According to WC, LiIrTe2 [P-3m1] (+4.5% shear strain between [11-20] and [1-100]) has a computed bandgap energy of 0.00 eV.

At the PBEsol level, BeZn3S3Se [R3m] shows a softest optical mode frequency at q = 0 (negative if unstable) of 49.05 cm^-1, an average electronic part of the relative permittivity of 6.193, a zero-frequency electronic refractive index (directional average) of 2.489 and a birefringence (ne − no) of 0.021.

At the r²SCAN+rVV10 level, Ag2C [Fm-3m] shows a density of states within about 0.4 eV of the Fermi energy of 0.520 states/eV per atom.

At the rSCAN level, rhombohedral cobalt aluminide (CoAl) [R-3m] shows a density of states within about 0.4 eV of the Fermi energy of 0.455 states/eV per atom.

At the HISS level, tetragonal Cd4 Mg1 S4 Te1 [I-4m2] shows a computed bandgap energy of 1.87 eV.

At the r²SCAN+rVV10 level, orthorhombic Cu1 Rh1 Zr4 [Cmmm] shows a computed bandgap energy of 0.00 eV.

At the PBEsol level, cubic zinc hexafluorostannate (ZnSnF6) [Fm-3m] shows a volume of 15.9 Å³/atom. As measured, ZnSnF6 (R-3) has a volume of 13.55 Å³/atom (diffraction).

At the HSE06+D3 level, trigonal Ca2 In2 Se5 [P-3m1] shows a computed bandgap energy of 1.03 eV.

According to LDA, orthorhombic Ir1 Mo1 Pt1 W1 [Pmmm] has an E_f of -0.31 eV per atom.

According to r2SCAN, cubic rubidium hexafluorotantalate (RbTaF6) [Fm-3m] has a lattice parameter a of 9.438 Å, a density ρ of 3.006 g/cm^3 and an average nearest-neighbour interatomic distance of 2.020 Å.

According to BEEF-vdW, monoclinic Al2 Ga2 P3 Sb1 [C2] (pressure: 6 GPa) (remark: without LO-TO splitting) has a maximum zone-center phonon frequency (no LO-TO splitting) of 468 cm^-1.

According to PBEsol, tetragonal Gd2 In3 La1 [P4/mmm] has a density ρ of 8.283 g/cm^3, an average nearest-neighbour interatomic distance of 3.301 Å, a lattice parameter a of 3.427 Å, a c of 13.62 Å and a ⟨dNN⟩ (Gd site, 8-fold coordination) of 3.282 Å.

According to PET-OMAD-S (machine-learned potential), trigonal Al2 B1 Ga1 P4 [P3m1] (remark: without LO-TO splitting) has a maximum zone-center phonon frequency (no LO-TO splitting) of 690 cm^-1.

According to optB88-vdW, rhombohedral Cl8 Hf1 Zr3 [R3m] has a reciprocal of the direction-averaged inverse hole effective mass of 0.650 m₀ and an excess enthalpy over a mechanical mixture of R3m ZrCl2 and R3m HfCl2 of -0.252 meV per atom.

According to HSE06, cubic Cl6 Li1 Rb2 Sb1 [Fm-3m] (cell parameters taken from Rb2LiAlCl6) has a computed min. direct gap of 4.261 eV.

At the r²SCAN+rVV10 level, hexagonal Ge1 Mg1 O2 [P63mc] shows a density ρ of 3.913 g/cm^3, an average nearest-neighbour interatomic distance of 1.983 Å, a lattice parameter a of 3.233 Å, a c of 12.09 Å and an avg. 1NN shell distance (O site) of 2.004 Å.